Simulation summary

Neutral oxygen in an interstitial position in Sc2GeSb2Te7 (P-3m1) (36-atom cell) was studied in HSE06, where its calculated largest spacing between adjacent energy levels near the Fermi level equals 0.571 eV and its calculated E_LUMO − E_HOMO equals 0.571 eV.

Au3Ag7Sn (P3m1) was studied in TM, where its near-Fermi-level density of states (DOS, window half-width ≈ 0.4 eV) equals 0.293 states/eV per atom.

Tin replacing antimony (site 2 of 2) in GaAl3P2Sb2 (Cm) (1 in 12) was studied in LDA, where its calculated E_LUMO − E_HOMO equals 0.000 eV.

The (001) surface of Sr2Rh3Sb4 (Fmmm) (19.9 Å film) was studied in HSE06 (remark: doubtful: it includes the strain energy of another functional's geometry), where its surface energy per unit area equals 0.17 J/m^2.

La2Pd3AgP4 (P-4m2) was studied in optB86b-vdW (remark: doubtful: it includes the strain energy of another functional's geometry), where its formation energy per atom equals -0.92 eV per atom.

Au3Cu (Pmmn) was studied in EAM (force field), where its volume per atom equals 15.8 A^3/atom. In experiments on Au3Cu (Pm-3m), the volume is 17.07 Å³/atom (diffraction).

As substituting for N in Ga4Al2N3P3 (R3) (1 in 6) was studied in PET-OMat-S+D3(BJ) (machine-learned potential), where its substitution energy E_sub equals 0.21 eV.

TlGeI3(0 1 0) (Pnma) (8.6 Å film) was studied in HSE06, where its calculated lowest direct band-gap energy E_dir equals 3.075 eV.